First-principles data

Task: estimate the PBEsol result for B2 ScIr in Pm-3m.
Answer: formation energy from the elements -1.01 eV/atom
In the lab, it shows a formation enthalpy of -180 kJ/mol (give or take 0.031, by direct synthesis calorimetry).

Task: estimate the BEEF-vdW result for spinel mercury chromium selenide.
Answer: lattice parameter along the a axis 11.000 Å
Measurements on HgCr2Se4 (Fd-3m) find a = 10.753 Å (cubic).

Task: estimate the r2SCAN result for Pr₃Ga₃Ge₂O₁₀S₃ in #190.
Answer: lattice parameter along the a axis 10.102 Å and c 7.416 Å

Q: What does OFR2 give for CrS (chromium(II) sulfide) in #15?
A: The average volume per atom is 15.1 Å³/atom.
In the lab, CrS (P63/mmc) shows a volume of 14.81 Å³/atom (diffraction).

Q: What does MS2 give for AlVTe₂O₈ in #14?
A: The lattice parameter along the a axis is 7.964 Å, the unit cell dimension b is 4.826 Å, the c is 17.600 Å and the β angle is 112.80 °.
In the lab, AlVTe2O8 (P21/c) shows a = 7.935 Å (298 K, X-ray diffraction, on the paper's own axes).

Task: estimate the HISS result for Rb₂In₂(Te₄O₁₀)(TeO₃)₂ in #2 (on the r2SCAN structure).
Answer: calculated energy band gap 4.86 eV

Task: estimate the revPBE+D3 result for rutile titanium dioxide.
Answer: optical dielectric constant 7.79
In experiments on TiO2 (P42/mnm), the electronic permittivity is 7.37 (rutile, weighted mean over directions).

Q: What does vdW-DF-cx give for zirconium tin carbide MAX phase?
A: The elastic stiffness c33 is 250 GPa, the elastic stiffness c44 is 100 GPa and the elastic stiffness c66 is 85.4 GPa.

Task: estimate the rVV10 result for BaSrTi2O6 in Fm-3m.
Answer: calculated direct band gap 1.77 eV
In experiments on BaSrTi2O6 (alloy, Pm-3m), the smallest direct gap is 3.96 eV (film, optical transmittance).

Task: estimate the r2SCAN result for rock-salt lithium bromide in #225.
Answer: elastic stiffness c33 51.6 GPa, elastic stiffness c44 22.4 GPa and elastic stiffness c66 22.4 GPa
Measurements on LiBr (Fm-3m) find a C44 of 19.1 GPa (rock salt, single crystal).

Q: What does PBE0 give for alpha-alane (aluminum hydride)?
A: The calculated energy band gap is 4.27 eV.
Experimentally, AlH3 (R-3c) has an optical gap of 3.72 eV (powder, UV-vis diffuse reflectance absorption edge).

Q: What does HSE06+D3 give for diamond-cubic Ge in Fd-3m?
A: The maximum Gamma-point phonon wavenumber with the LO-TO correction is 313 cm^-1.
As measured, Ge (Fd-3m) has a zone-centre LO phonon of 298 cm⁻¹ (diamond, 290 K).

Q: What does BEEF-vdW give for A15 V3Ge in Pm-3n?
A: The lattice parameter along the a axis is 4.766 Å.
As measured, it has a = 4.768 Å (diffraction).

Q: What does TASK give for CsLu₇S₁₁ in #64 (on the r2SCAN+rVV10 structure)?
A: The calculated energy band gap is 2.98 eV.

Q: What does BLYP give for PbHfO3 in Pbam?
A: The average volume per atom is 14.9 Å³/atom.
Experimentally, PbHfO3 (Pbam) has a volume of 14.10 Å³/atom (100 K, diffraction).

Q: What does RPBE give for AlB2-type ScB2 in P6/mmm?
A: The formation energy from the elements is -0.81 eV/atom.
In the lab, ScB2 (P6/mmm) shows a formation enthalpy of -63.3 kcal/mol (298 K).

Q: What does revPBE give for bixbyite indium oxide in #206?
A: The formation energy from the elements is -1.41 eV/atom.
As measured, In2O3 (Ia-3) has a formation enthalpy of -926 kJ/mol (C-M2O3 type, 298 K).

Task: estimate the r2SCAN+U result for hübnerite (manganese tungstate).
Answer: lattice parameter along the a axis 4.824 Å, unit cell dimension b 5.771 Å, c 5.000 Å and β angle 91.10 °
When it is measured, a = 4.823, b = 5.753, c = 4.992 Å (monoclinic wolframite, 1.5 K, diffraction, on the paper's own axes).

Q: What does r2SCAN+rVV10 give for rock-salt tantalum carbide in #225?
A: The average volume per atom is 11.1 Å³/atom.
In the lab, it shows a volume of 11.04 Å³/atom (diffraction).

Q: What does PBEsol give for spinel iron chromium sulfide in #227?
A: The formation energy from the elements is -0.62 eV/atom.
In the lab, it shows a formation enthalpy of -488 kJ/mol (at 298 K, by galvanic cell measurements).

Task: estimate the vdW-DF2 result for antifluorite diberyllium boride.
Answer: elastic stiffness c33 259 GPa, elastic stiffness c44 140 GPa and elastic stiffness c66 140 GPa

Q: What does vdW-DF3-opt2 give for CdCl2-type nickel chloride?
A: The calculated direct band gap is 1.23 eV.
Experiment gives it a band gap of 4.7 eV.

Task: estimate the r2SCAN0 result for ZnCo₂O₄ (zinc cobaltite) in #227 (on the r2SCAN+U structure).
Answer: calculated direct band gap 5.46 eV
In the lab, ZnCo2O4 (Fd-3m) shows a band gap of 1.3 eV (film, x-ray photoemission and absorption with optical spectroscopy).

Task: estimate the r2SCAN result for PrB6 in Pm-3m.
Answer: lattice parameter along the a axis 4.141 Å
In the lab, PrB6 (Pm-3m) shows a = 4.133 Å (CaB6 type, single crystal, X-ray diffraction).